Computed values

LiGaO2 (space group I-42d) by DD-RSH-CAM -> calculated VBM–CBM gap 7.2 eV; vs experiment: LiGaO2 (orthorhombic, Pna21): band gap = 5.6 eV
Gd3GaO (space group P-4m2) by HSE06 -> E_form -1.4 eV atom⁻¹
SiC (space group Imm2), at 8 gigapascals by PBEsol on HSE06 bands + SOC -> electron mobility (directional average, 300 K) 1867 cm²/Vs; vs experiment: SiC (α) at ambient pressure: electron mobility = 400 cm²/(V s) (300 K, pure material, phonon-limited)
YSI (space group R-3m) by optB88-vdW -> calculated Eg (direct) 2.550 eV
KHI2 (space group P63/mmc) by rMGGAC -> electron band mass 1.34 m_e
TiV3C2P2 (space group P3m1) by GGA-PBEsol -> bulk resistivity at room temperature 23 μΩ-cm
In4NSbAs2 (space group Pm) by LDA (remark: doubtful: it includes the strain energy of another functional's geometry) -> E_form 0.0 eV atom⁻¹
LiBC (space group P-6m2) by PET-OMAD-S (machine-learned potential) -> E_form -0.4 eV atom⁻¹
Ti2Pt2GeSn (space group R3m) by GGA-PBEsol -> E_form -0.9 eV atom⁻¹
Al2InP3 (space group P6322), -2.4% (10-10) biaxial strain by PET-OMAD-S (machine-learned potential) -> minimum optical phonon frequency ω_min at the Γ point (imaginary modes negative) 60.32 cm⁻¹
Cd3PbSe4 (space group R3m) by GGA-PBEsol (remark: without LO-TO splitting) -> maximum zone-center phonon frequency (no LO-TO splitting) 191 cm⁻¹
Sn4CdSTe4 (space group R3m) by LDA -> E_form -0.3 eV atom⁻¹
Cr3WSb8 (space group P422), (110) biaxial strain, ε∥ = -3.6%, ε⊥ = 0 by PET-OMat-S (machine-learned potential) -> E_strained − E_unstrained 46.31 meV/atom, average of the two in-plane principal stresses (tension taken as positive) -10.24 GPa
3R-ScCuO2, -2.4% strain applied along the [0001] axis by vdW-DF-cx -> calculated Eg (direct) 2.366 eV; vs experiment: unstrained ScCuO2 (3-layer polytype, R-3m): optical gap = 3.88 eV (powder, UV-vis absorption spectra)
SrSnSe2 (space group R-3m) by BEEF-vdW -> cell volume per atom 31 Å^3/atom
SrHfV2O8 (space group C2/m), -1.5% uniaxial strain along [001] by GGA-PBEsol (remark: without LO-TO splitting) -> maximum zone-center phonon frequency (no LO-TO splitting) 963 cm⁻¹
Ta3RuCd2 (space group P4/mmm) by r2SCAN+D3(BJ) -> electronic DOS in a window of about ±0.2 eV centered on the Fermi energy 0.787 states/eV per atom
WPd4 (space group I4/m) by vdW-DF3-opt1 -> cell volume per atom 15 Å^3/atom
CdZn6S7 (space group R3m), under +5.4% shear between [11-20] and [0001] by HSE06 -> calculated VBM–CBM gap 2.7 eV
NaIBr2 (space group R-3m) by GGA-PBEsol -> calculated Eg (direct) 1.298 eV
CdHgZn2Te4 (space group P-4m2) by GGA-PBEsol -> electron band mass 0.04 m_e
La4NiPt3Si4 (space group C2), at 1 gigapascals by r2SCAN+rVV10+SOC -> calculated VBM–CBM gap 0.0 eV
Cs2Sn2O3 (space group R-3m) by GGA-PBEsol -> harmonic average of the effective mass of holes over crystal directions 0.197 m_e, polycrystalline shear modulus in the Voigt-Reuss-Hill approximation 18.22 GPa, Hill-averaged Young's modulus 43.88 GPa, stiffness matrix element C11 79.91 GPa, stiffness matrix element C12 21.26 GPa
SiO2 (space group P21/c), +1.5% biaxial strain in the (100) plane, other dimensions held by r2SCAN+D4 -> direction-averaged optical dielectric constant 2.149, direction-averaged n(0) 1.466; vs experiment: unstrained SiO2 (amorphous): electronic permittivity = 2.13 (293 K, square of refractive index); unstrained SiO2 (amorphous, fused quartz): refractive index = 1.46 (visible)
YLuNbAsO8 (space group I-4m2) by r²SCAN -> harmonic average of the effective mass of holes over crystal directions 7.715 m_e
Rb2LiIrBr6 (space group P-3m1) by HSE06 -> calculated VBM–CBM gap 3.1 eV
Cs2MgTiTe4 (space group I-42m) by GGA-PBEsol -> stiffness matrix element C33 48.58 GPa, stiffness matrix element C44 9.39 GPa, Voigt-Reuss-Hill Poisson ratio ν_VRH 0.274, longitudinal acoustic velocity (polycrystalline average) 2.535 km s⁻¹, transverse wave speed cT in a polycrystalline solid 1.413 km s⁻¹, elastic-constant Debye temperature TD 140.9 K
In2AlBAs4 (space group Amm2), +0.75% biaxial strain in the (001) plane by N12 (remark: without LO-TO splitting) -> maximum zone-center phonon frequency (no LO-TO splitting) 522 cm⁻¹
TiTa3V2N6 (space group R32) by PET-OMat-S (machine-learned potential) -> minimum optical phonon frequency ω_min at the Γ point (imaginary modes negative) 149.7 cm⁻¹
Mg3V2O8 (space group Cmce), +1.2% strain applied along the [001] axis by r²SCAN -> cell volume per atom 11 Å^3/atom
Cd3ZnSeTe3 (space group R3m) by r²SCAN (remark: without LO-TO splitting) -> maximum zone-center phonon frequency (no LO-TO splitting) 212 cm⁻¹
half-Heusler MgPdSb (space group F-43m) by GGA-PBEsol -> E_form -0.6 eV atom⁻¹